Calculations on As substituting for Al in NbRu2Al (Fm-3m) (1 in 8) with r2SCAN meta-GGA yield a lattice constant a of 6.153 Å, a mean distance from the doped site to its 8 nearest neighbours of 2.661 Å and a change in volume per atom of -0.107 %.
Calculations on Pb7SSe4Te2 (Fmm2) with r2SCAN meta-GGA (remark: doubtful: the k-mesh, or the interpolation on it, may be too coarse) yield a lattice constant a of 6.206 Å and a lattice constant b of 6.305 Å.
As measured, CrCl3 (R-3) has a = 6 Å (FeCl3 type). As measured, CrCl3 (hexagonal) has a density of 2.87 g/cm³ (298 K). With rev-vdW-DF2, we obtain for rhombohedral chromium trichloride a lattice constant a of 5.948 Å, a lattice constant c of 17.10 Å, a density of 3.011 g/cm³, a mean distance to the nearest neighbour of 2.341 Å and a mean spacing of the layers of 5.699 Å.
Calculations on MgHgSeTe (Pmm2) with r2SCAN meta-GGA yield a lattice constant a of 4.478 Å, a lattice constant b of 4.482 Å and a lattice constant c of 6.195 Å.
Calculations on Rh at the Si position (RhSi) in Hf3Si2 (P4/mbm) (1 of 12 replaced) with r2SCAN meta-GGA yield a lattice constant a of 7.008 Å, a lattice constant c of 3.678 Å, a mean distance from the doped site to its 9 nearest neighbours of 2.753 Å and a change in volume per atom of 0.704 %.
With r2SCAN meta-GGA, we obtain for Cd at the Mn position (CdMn) in MnBiO4 (Cmmm) (1 of 4 replaced) a lattice constant a of 6.760 Å, a lattice constant b of 6.647 Å, a lattice constant c of 3.272 Å, a mean distance from the doped site to its 6 nearest neighbours of 2.221 Å and a change in volume per atom of 2.406 %.
With r2SCAN meta-GGA, we obtain for Hg at the Ag position (HgAg) in LiAgSO4 (I-4) (1 of 5 replaced) a lattice constant a of 5.126 Å, a lattice constant c of 7.517 Å, a mean distance from the doped site to its 4 nearest neighbours of 2.578 Å and a change in volume per atom of 2.171 %.
Calculations on Li at the Cu position (LiCu) in Mg4CuO5 (I4/mmm) (1 of 5 replaced) with r2SCAN meta-GGA yield a lattice constant a of 2.978 Å, a lattice constant c of 20.83 Å, a mean distance from the doped site to its 6 nearest neighbours of 2.151 Å and a change in volume per atom of -0.633 %.
Calculations on SbSe2 (C2/m) with r²SCAN+D3(BJ) yield a lattice constant a of 11.30 Å, a lattice constant b of 4.024 Å and a lattice constant c of 7.940 Å.
Calculations on Pb3Hf2SnO9 (P3m1) with r2SCAN meta-GGA yield a lattice constant a of 5.829 Å and a lattice constant c of 7.232 Å.
With r2SCAN meta-GGA, we obtain for Sr2CoPdN (P4/mmm) a lattice constant a of 5.377 Å and a lattice constant c of 3.487 Å.
With r²SCAN+rVV10, we obtain for Zn at the W position (ZnW) in 2H-tungsten telluride (1 of 8 replaced) a lattice constant a of 3.569 Å, a lattice constant c of 14.21 Å, a mean distance from the doped site to its 6 nearest neighbours of 2.815 Å and a change in volume per atom of 1.779 %.
With HSE06 hybrid DFT, we obtain for Pb4STe3 (C2/m) a lattice constant a of 7.805 Å, a lattice constant b of 4.507 Å, a lattice constant c of 14.95 Å, a density of 7.972 g/cm³, a mean distance to the nearest neighbour of 3.163 Å and a mean distance from Te to its 6 nearest neighbours of 3.240 Å.
Calculations on Ga at the Cd position (GaCd) in chalcopyrite cadmium tin phosphide (1 of 8 replaced) with r2SCAN meta-GGA yield a lattice constant a of 5.932 Å, a lattice constant c of 11.52 Å, a mean distance from the doped site to its 4 nearest neighbours of 2.401 Å and a change in volume per atom of -0.702 %.
With HSE06 hybrid DFT, we obtain for BaAl2S4 (P4/nbm) a lattice constant a of 7.812 Å, a lattice constant c of 5.913 Å, a density of 2.940 g/cm³, a mean distance to the nearest neighbour of 2.405 Å and a shortest distance between two atoms of 2.253 Å.
Measurements on BaLa2ZnO5 (I4/mcm) find a = 6.91, c = 11.598 Å (tetragonal, x-ray powder Rietveld refinement). Calculations on BaLa2ZnO5 (I4/mcm) with HSE06 hybrid DFT yield a lattice constant a of 6.892 Å and a lattice constant c of 11.59 Å.
With r2SCAN meta-GGA, we obtain for Sb substituting for Ta in TaAs (I41md) (1 in 18) a lattice constant a of 3.465 Å, a lattice constant c of 11.79 Å, a mean distance from the doped site to its 6 nearest neighbours of 2.764 Å and a change in volume per atom of 1.896 %.
Calculations on Hg at the Zn position (HgZn) in Sc6ZnIn (P4/mmm) (1 of 4 replaced) with r2SCAN meta-GGA yield a lattice constant a of 4.474 Å, a lattice constant c of 8.906 Å, a mean distance from the doped site to its 12 nearest neighbours of 3.151 Å and a change in volume per atom of 0.618 %.
Calculations on Mn6Rh5Pd (Cmmm) with GGA-PBEsol yield a lattice constant a of 4.248 Å, a lattice constant b of 12.73 Å, a lattice constant c of 6.007 Å, a density of 9.717 g/cm³, a mean distance to the nearest neighbour of 2.588 Å and a shortest distance between two atoms of 2.578 Å.
Calculations on Br substituting for F in Ag2H2OFI (P21) (1 in 4) with r2SCAN meta-GGA yield a lattice constant a of 5.047 Å, a lattice constant b of 7.932 Å, a lattice constant c of 6.293 Å, a mean distance from the doped site to its 2 nearest neighbours of 2.209 Å and a change in volume per atom of 10.20 %.
With r2SCAN meta-GGA, we obtain for Ag substituting for Mg in MgYCu (C2/m) (1 in 12) a lattice constant a of 10.29 Å, a lattice constant b of 3.962 Å, a lattice constant c of 7.474 Å, a mean distance from the doped site to its 11 nearest neighbours of 3.098 Å and a change in volume per atom of -1.104 %.
Measurements on MgTiO3 (R-3) find a = 5.054, c = 13.905 Å (geikielite, powder, 298 K, after cooling from 890 C, X-ray diffraction). Calculations on geikielite (magnesium metatitanate) with r2SCAN meta-GGA yield a lattice constant a of 5.055 Å and a lattice constant c of 13.86 Å.
Calculations on La2AsTe (P4/mmm) with r2SCAN meta-GGA yield a lattice constant a of 4.491 Å and a lattice constant c of 6.340 Å.
With r2SCAN meta-GGA, we obtain for Ta5Pt (C2/m) a lattice constant a of 10.24 Å, a lattice constant b of 3.375 Å, a lattice constant c of 6.399 Å, a density of 17.43 g/cm³, a mean distance to the nearest neighbour of 2.821 Å and a β of the conventional cell of 108.8 °.